First-principles data

| Compound | Space group | Case | Functional | Remark | Result | experiment |
|---|---|---|---|---|---|---|
| simple cubic tin | - | - | PBE+D3 | - | volume per atom 29.6 A^3/atom | Sn (I41/amd): volume = 27.06 Å³/atom (298 K, diffraction) |
| ordered Hf0.5Zr0.5S2 | - | atomically thin sheet, uniaxially strained by +3.6% along a shortest lattice vector | r2SCAN meta-GGA | - | theoretical band gap E_g 1.60 eV | - |
| ilmenite magnesium titanate | - | at 2.5 GPa | GGA-PBEsol | doubtful | reciprocal of the direction-averaged inverse hole effective mass 2.398 m0 | - |
| PbZn2S2Se | P3m1 | - | PET-MAD-S 1.6 (machine-learned potential) | - | volume per atom 25.0 A^3/atom | - |
| C16 Zr2Ni | I4/mcm | - | r2SCAN meta-GGA | - | mean density of states in a window of roughly ±0.2 eV centred on E_F 0.935 states/eV per atom; temperature of fusion (T_fus) 1236 K | melting point = 1440 K (CuAl2 type (C16)) |
| AgCu3Co2Sn2 | Amm2 | - | GGA-PBE | - | volume per atom 14.7 A^3/atom | - |
| GaN | F-43m | on the lattice of FeN | PET-MAD-S 1.6 (machine-learned potential) | without LO-TO splitting | ω_max(Γ) 753 cm^-1 | unstrained GaN (P63mc): highest zone-centre phonon = 692 cm⁻¹ (300 K, inelastic x-ray scattering) |
| GeSiO4 | Cmmm | +1.2% uniaxial strain along [100] | HSE03 | - | theoretical lowest direct bandgap 4.344 eV | - |
| ordered Sn0.5Ge0.25Si0.25 | R3m | - | GFN1-xTB (tight binding) | - | volume per atom 27.8 A^3/atom | - |
| ordered Sn0.125Si0.375Ge0.5 | Amm2 | +2.4% uniaxial deformation along [010] | GFN1-xTB (tight binding) | - | E_strained − E_unstrained 3.638 meV/atom; uniaxial tensile stress (negative in compression) 2.002 GPa | - |
| Co3Au2Ag3Sn4 | P2/m | - | r2SCAN+rVV10 | - | mean density of states in a window of roughly ±0.4 eV centred on E_F 0.424 states/eV per atom; spin polarization P close to the Fermi level -22.67 %; maximum local spin moment 1.542 Bohr magnetons | - |
| InGa2As2Sb | I-4m2 | +3.6% shear strain between [110] and [001] | r2SCAN meta-GGA | - | theoretical band gap E_g 0.00 eV | - |
| TaWN2 (tantalum tungsten nitride) | Pmm2 | +3% (100) biaxial strain | GGA-PBE | - | mean density of states in a window of roughly ±0.2 eV centred on E_F 0.425 states/eV per atom; ⟨v_F⟩ 4.646 10⁵ m/s; E_strained − E_unstrained 38.87 meV/atom; half-trace of the in-plane stress tensor (compression negative) 18.73 GPa | - |
| orthorhombic osmium diboride | Pmmn | at 12 GPa | WC | - | mean density of states in a window of roughly ±0.2 eV centred on E_F 0.206 states/eV per atom | - |
| Lu6ZnInC2 (lutetium zinc indium carbide) | P4/mmm | - | GGA-PBE | - | mean density of states in a window of roughly ±0.2 eV centred on E_F 0.672 states/eV per atom | - |
| B4 magnesium oxide | - | strained +2.25% in shear between [1-100] and [11-20] | GGA-PBEsol | - | mean NN distance 1.973 angstrom; shortest O nearest-neighbour distance 1.973 angstrom; d_max from O to its first coordination shell 1.993 angstrom | - |
| HfZr2TaSe8 (hafnium zirconium tantalum selenide) | C2/m | - | TPSS | doubtful | mean density of states in a window of roughly ±0.4 eV centred on E_F 0.270 states/eV per atom | - |
| Al3P2As | P3m1 | -2.4% uniaxial deformation along [0001] | GW (G0W0@LDA) | - | theoretical lowest direct bandgap 2.769 eV | - |
| HfTaSi2 (hafnium tantalum silicide) | Pmmm | - | GGA-PBEsol | - | ΔE_f -0.41 eV atom⁻¹ | - |
| GaAl2N2As | P3m1 | - | PET-OMat-S (machine-learned potential) | - | single-crystal elastic constant C44 63.99 GPa; Poisson's ratio (Voigt–Reuss–Hill average) 0.274; empirical-model Hv 9.207 GPa; polycrystalline P-wave velocity 6.737 km/s; polycrystalline shear wave velocity 3.756 km/s; Θ_D (elastic) 510.5 K | - |
| Pt4Au3Ag2Sn3 intermetallic | P-3m1 | at 9 GPa | GGA-PBEsol | - | ΔV/V -5.154 % | - |
| lanthanum oxide (La2O3) | P-4m2 | - | GGA-PBEsol | - | B_0 97 GPa | La2O3 (P-3m1): bulk modulus = 102 GPa (powder, high-pressure X-ray diffraction) |
| Rb2ZnNiCl6 (rubidium zinc nickel chloride) | P-3m1 | - | r2SCAN meta-GGA | - | maximum local spin moment 1.577 Bohr magnetons | - |
| FeCo2NiB2 (iron cobalt nickel boride) | Cm | +2% (010) biaxial strain | GGA-PBEsol | - | lattice constant a 7.067 angstrom; unit cell dimension b 4.086 angstrom; c 5.036 angstrom; crystallographic density D_x 8.134 g/cm³; mean NN distance 2.101 angstrom; shortest B nearest-neighbour distance 2.037 angstrom | - |